Calculated properties

DFT (PBEsol) run on SrAg2SnSi in I4mm, No. 107 (remark: without LO-TO splitting) finished: top optical phonon = 294 cm⁻¹
AM05 run on B2AsP in P-4m2, No. 115 finished: energy of mixing from BP and BAs in the F-43m structure = 15.02 meV/atom
HSE06 hybrid DFT run on Ta2Cr in P4/nmm, No. 129 finished: volume = 15.9 Å³ per atom
PET-MAD-S 1.6 (machine-learned potential) run on cubic spinel CdIn2O4 finished: mean lattice thermal conductivity at 300 K = 12.66 W/(m K), mean lattice thermal conductivity at 300 K with a single isotope of each element = 12.76 W/(m K)
r2SCAN meta-GGA run on δ′-Ti2N, ε_biax = -1% in the (100) plane finished: lowest optical phonon at the zone centre (negative if imaginary) = 219.2 cm⁻¹
GAM run on La2Ni2O3N in Fmmm, No. 69 finished: density of states within about 0.4 eV of the Fermi level = 0.542 states/eV per atom, spin polarisation near the Fermi level = -34.93 %, largest spin moment on one atom = 0.419 μB
HSE06+D3(BJ) run on ScIn3O4Cl2Br2 in Fmm2, No. 42 finished: calculated band gap = 3.88 eV
HSE06 hybrid DFT run on ScGaAlN3 in I4mm, No. 107, at a pressure of 4 GPa finished: calculated band gap = 1.93 eV
DFT (PBEsol) run on InAl3Sb4 in I-42m, No. 121 finished: volume = 30.3 Å³ per atom
HSEsol run on WMoAl2 in Pm, No. 6 finished: calculated band gap = 0.00 eV
EAM (force field) run on Cu in Fm-3m, +0.5% biaxial strain in the (110) plane finished: energy relative to the unstrained cell = 0.430 meV/atom, mean in-plane stress, positive in tension = 1.163 GPa
r2SCAN meta-GGA run on LuScTi4Co6 in I4/mmm finished: lattice constant a = 4.304 Å, lattice constant c = 18.61 Å, density = 7.370 g/cm³, mean distance to the nearest neighbour = 2.594 Å
PET-OMat-S (machine-learned potential) run on wurtzite BeTe in P63mc, No. 186 finished: lowest optical phonon at the zone centre (negative if imaginary) = 65.48 cm⁻¹, mean lattice thermal conductivity at 300 K = 60.42 W/(m K), lattice thermal conductivity across the c axis at 300 K = 61.58 W/(m K), lattice thermal conductivity along the c axis at 300 K = 58.10 W/(m K), mean lattice thermal conductivity at 300 K with a single isotope of each element = 114.8 W/(m K)
rev-vdW-DF2 run on Au4Ge4BiSb3 in P3m1, No. 156 finished: calculated band gap = 0.00 eV
DFT (PBEsol) run on chalcopyrite CuAlSe2, +2% biaxial strain in (100), no Poisson relaxation (remark: doubtful) finished: static permittivity = 10.7 [experiment: unstrained CuAlSe2 (I-42d): static permittivity 8.28 (in the basal plane, polarised infrared reflectivity)]
DFT (PBEsol) run on CaMgGe in P63mc, No. 186 finished: lowest optical phonon at the zone centre (negative if imaginary) = 108.0 cm⁻¹